DFT results

Within r2SCAN, with independent particles, Sr₂Ir₂Ge (Immm) is found to have a film's extinction coefficient k at 193 nm of 1.60, a film's refractive index n at 193 nm of 1.50 and a thickness for an optical density of 3 at 193 nm of 68 nm.

cubic spinel zinc orthogermanate was studied in DD-r2SCANH with spin-orbit coupling, where its excess of the least direct gap over the band gap by DD-r2SCANH equals 0.00 eV.

Within a Pourbaix diagram (r2SCAN, with tabulated energies of ions and oxides), Sc₃AlO (Pm3̄m) (pH: 7) is found to have a driving force to decompose in water at pH 7 and 1.23 V of 5.77 eV per atom, a share of its atoms other than O and H that dissolve or leave as gas at pH 7 and 1.23 V of 0.00 % and a volume of the solids with oxygen that it turns into at pH 7 and 1.23 V, over its own of 1.6.

Within r2SCAN+U, Bi₂NiMnO₆ (bismuth nickel manganese oxide) (C2/c) is found to have a largest atomic moment of 2.73 μB, a magnetisation of 0.50 T and a lead of parallel spins over the best other order of 13 meV per magnetic atom. Experiment gives Bi2NiMnO6 (C2) a saturation moment per atom of 0.4 μB (bulk).